Calculated properties

With r2SCANh, we obtain for Mn1 O2 Se2 Sr2 Zn1 (Cm, #8) (lattice fixed to that of Sr₂MnZnO₂S₂) a total magnetic moment per atom of 0.00 μB per atom.
With HSE06, we obtain for Dy1 O4 W1 (Cmmm, #65) a total magnetic moment per atom of 0.67 μB per atom.
With r2SCAN, we obtain for C1 In1 Mn3 (Pm3̄m, #221) a total magnetic moment per atom of 1.98 μB per atom.
Calculations on In2 Ni9 Sb1 (P3̄m1, #164) with PBEsol yield a total magnetic moment per atom of 0.03 μB per atom.
Calculations on CuAgCoBr4 (I-4) (+1.5% uniaxial strain along [110]) with PBEsol yield a total magnetic moment per atom of 0.43 μB per atom.
Calculations on Al2 Co3 Fe1 (P4/mmm, #123) with WC yield a total magnetic moment per atom of 0.84 μB per atom.
Calculations on CsRb3Ni2O4 (Amm2) with HSE06 yield a total magnetic moment per atom of 0.40 μB per atom.
Calculations on antiperovskite Co₄N with PBEsol yield a total magnetic moment per atom of 1.24 μB per atom.
Calculations on Gd3 N1 Sc1 (Pm3̄m, #221) with PBEsol yield a total magnetic moment per atom of 4.45 μB per atom.
With r2SCAN, we obtain for Ca1 F6 V1 Zn1 (P312, #149) (+1.2% (0001) biaxial strain) a total magnetic moment per atom of 0.33 μB per atom.
With PBEsol, we obtain for Cu1 Ni1 O2 (C2/m, #12) (+0.5% (001) biaxial strain) a total magnetic moment per atom of 0.25 μB per atom.
Calculations on Rb2CuBr3Cl (Amm2) with HSE06 (remark: not the ground state) yield a total magnetic moment per atom of 0.14 μB per atom.
With PBEsol+SOC, we obtain for Ba1 Ni1 O4 Sr2 (C2/c, #15) (at a pressure of 7.5 GPa) a total magnetic moment per atom of 0.25 μB per atom.
With LDA, we obtain for NiRhF6 (R-3) (+2.4% biaxial strain in the (0001) plane, other dimensions held) a total magnetic moment per atom of 0.34 μB per atom.
Calculations on Fe3 S4 Ti2 (Cm, #8) with HSE06 (remark: doubtful) yield a total magnetic moment per atom of 0.89 μB per atom.
Calculations on Ta2CrRh9 (P-3m1) with LDA yield a total magnetic moment per atom of 0.08 μB per atom.
With PBEsol, we obtain for Ag1 Cu1 Ni2 O4 (P6̄m2, #187) a total magnetic moment per atom of 0.23 μB per atom.
Experiment gives unstrained Mn2FeGa (tetragonal Heusler (D0_22-type), I4/mmm) a saturation moment per atom of 0.1775 μB (5 K, magnetometry). Calculations on inverse Heusler Mn₂FeGa (F4̄3m, #216) (-2% (001) biaxial strain) with PBEsol (remark: doubtful) yield a total magnetic moment per atom of 0.27 μB per atom.
With PBEsol, we obtain for Cu3 Pt1 Rh2 (P3m1, #156) (lattice fixed to that of Ru₃Rh₂Pt) a total magnetic moment per atom of 0.13 μB per atom.
Calculations on Al1 Fe1 Ni1 Ti1 (F4̄3m, #216) (+1.5% (001) biaxial strain) with LDA yield a total magnetic moment per atom of 0.00 μB per atom.
Calculations on Ag1 Ni4 (C2/m, #12) with r2SCAN+rVV10 yield a total magnetic moment per atom of 0.57 μB per atom.
Calculations on Co2 Fe3 (C2/m, #12) (+1.2% (001) biaxial strain) with LDA yield a total magnetic moment per atom of 2.32 μB per atom.
Calculations on C2 Fe1 N2 S2 (C2/m, #12) (+1.5% strain along [100], no Poisson relaxation) with rVV10 (remark: not the ground state) yield a total magnetic moment per atom of 0.57 μB per atom.
With PBEsol, we obtain for Fe1 Pt2 Ru1 (P4/mmm, #123) a total magnetic moment per atom of 0.92 μB per atom.
Calculations on Co2 Mo2 W1 (I4mm, #107) with r2SCAN+rVV10 yield a total magnetic moment per atom of 0.42 μB per atom.
With LDA, we obtain for Mo1 Se3 Te1 V1 (P3m1, #156) a total magnetic moment per atom of 0.12 μB per atom.
With LDA (VWN), we obtain for GdSc4 (I4/mmm) a total magnetic moment per atom of 0.00 μB per atom.
With AM05, we obtain for Li5 Mn1 (Cmmm, #65) (lattice fixed to that of MnPt₅) a total magnetic moment per atom of 0.63 μB per atom.
Calculations on Co1 O1 (R3m, #160) with HSE06 yield a total magnetic moment per atom of 0.00 μB per atom.
Calculations on Br2 Cl4 Mo1 Rb2 (I4/mmm, #139) with LDA yield a total magnetic moment per atom of 0.22 μB per atom.
With HSE12s, we obtain for Co2 Fe1 N1 Pd1 (P4/mmm, #123) (shear strain of +3.38% between the [110] and [001] directions) a total magnetic moment per atom of 1.44 μB per atom.
Calculations on O6 Ru2 Si1 (P3̄1m, #162) with SCAN (remark: doubtful: the run may have ended in a false, metastable or unconverged electronic or spin state) yield a total magnetic moment per atom of 0.00 μB per atom.